DFT results

GW (G0W0 from PBE) gives Hf1 O6 Zr2 in P-3m1, No. 164 (at 10 GPa) a theoretical band gap of 4.98 eV.

PBE+D3(BJ) gives Ag1 F12 Li1 Sb2 in R-3m, No. 166 (at 10 GPa) a theoretical band gap of 1.65 eV.

PBE gives Hf1 O6 Sr2 Ta1 in P4/mmm, No. 123 (sheared by +4.5% between the [001] and [110] axes) a theoretical band gap of 0.00 eV.

PBE0+D4 gives As2 Ga5 P3 in Imm2, No. 44 a theoretical band gap of 2.80 eV. In experiments on GaAs0.4P0.6 (alloy, F-43m), the band gap is 2.1 eV (300 K).

HSE06@PBE gives lutetium niobate (LuNbO4) in Cmmm, No. 65 a theoretical band gap of 4.26 eV.

PBEsol predicts that Hf1 O8 Si2 Zr1 in I-4m2, No. 119 (+1.2% uniaxial strain parallel to [100]) has a theoretical band gap of 4.57 eV.

B3PW91 gives Cd3 Hg1 S3 Se1 in Pm, No. 6 (+3% uniaxial strain parallel to [001]) a theoretical band gap of 1.51 eV.

HSE06 gives As2 Ga1 In3 P2 in Pmm2, No. 25 a theoretical band gap of 0.75 eV.

optB88-vdW gives S1 Se5 Sn3 in P3m1, No. 156 (using the Pt3SSe5 cell parameters) a theoretical band gap of 0.00 eV. In the lab, unstrained S1 Se5 Sn3 (alloy, P-3m1) shows an optical gap of 1.41 eV (300 K, piezoreflectance).

PBE gives HgZnSeTe in R3m (+2.4% biaxial strain in the (0001) plane, other dimensions held) a theoretical band gap of 0.00 eV.

HSE03 predicts that C3 Hf1 Si2 in P63mc, No. 186 has a theoretical band gap of 1.53 eV.

LAK gives In1 N2 Sc1 in P3m1, No. 156 a theoretical band gap of 1.96 eV.

PBE gives C6 Hf1 Si3 V2 in P31m, No. 157 a theoretical band gap of 0.00 eV.

r2SCAN gives Hf3 Pt4 Si1 in Pm, No. 6 a theoretical band gap of 0.00 eV.

HSE06 predicts that 3C-SiC in F-43m (+1% biaxial strain in the (111) plane) has a theoretical band gap of 2.31 eV. Measurements on unstrained SiC (F-43m) find a band gap of 2.3 eV.

HSE06+D3(BJ)-ATM gives LaAsO4 in I41/amd (at 4 GPa) a theoretical band gap of 6.12 eV.

r2SCAN predicts that Ga1 K1 O4 Si1 in P63, No. 173 has a theoretical band gap of 4.63 eV.

LDA gives Nb2MoN3 in P-6m2 (at 4 GPa) a theoretical band gap of 0.00 eV.

PBE gives ScTaN2 in P63/mmc (+0.75% shear strain between [11-20] and [0001]) a theoretical band gap of 0.00 eV.

HSE06 gives Ba2 Ga1 O6 Os1 in Fm-3m, No. 225 (remark: not the ground state) a theoretical band gap of 1.96 eV.

LAK gives Ba1 Cd2 S3 in Cmmm, No. 65 a theoretical band gap of 0.31 eV.

PBE0@PBE gives anti-Ruddlesden-Popper Ba4Sb2O in I4/mmm, No. 139 a theoretical band gap of 1.85 eV.

rSCAN gives aluminum oxide (Al2O3) in Cmc21, No. 36 a theoretical band gap of 4.96 eV. Measurements on Al2O3 (R-3c) find a band gap of 9.6 eV (XPS valence edge plus core-level electron energy loss onset).

PBEsol predicts that Ag1 In1 in Pm, No. 6 ((001) plane strained biaxially by +1.6%) has a theoretical band gap of 0.00 eV.